1. Pr3InO [Pm-3m]: r2SCAN+rVV10 average volume per atom 25 Å³/atom; vs measured: volume = 24.73 Å³/atom (120 K, diffraction)
2. orthorhombic ZnSiAsP [I2_12_12_1, orthorhombic]: HSEsol average volume per atom 20 Å³/atom
3. ScZr2N2 [Immm]: r2SCAN meta-GGA average volume per atom 15 Å³/atom
4. monoclinic LiTi3O6 [C2/m, monoclinic]: r2SCAN meta-GGA average volume per atom 10 Å³/atom
5. orthorhombic Sc3HfN4 [Cmmm, orthorhombic]: r2SCAN meta-GGA average volume per atom 11 Å³/atom
6. MgHgZn2S4 [I-42m]: r2SCAN+rVV10 average volume per atom 22 Å³/atom
7. triclinic Ag2HgSnTeSe3 [P1, triclinic]: optB86b-vdW average volume per atom 30 Å³/atom
8. famatinite-type In0.25Ga0.75P: r2SCAN meta-GGA average volume per atom 22 Å³/atom
9. tetragonal ordered Hg0.5Zn0.5BeSe2 [I-42m, tetragonal]: r2SCAN+rVV10 average volume per atom 21 Å³/atom
10. tetragonal Cu2ZnO4 [I4_1/amd, tetragonal]: r2SCAN+U average volume per atom 11 Å³/atom
11. orthorhombic HfZr2O [Pnna, orthorhombic]: r2SCAN meta-GGA average volume per atom 18 Å³/atom
12. tetragonal TiVC [I-42d, tetragonal]: r2SCAN meta-GGA average volume per atom 12 Å³/atom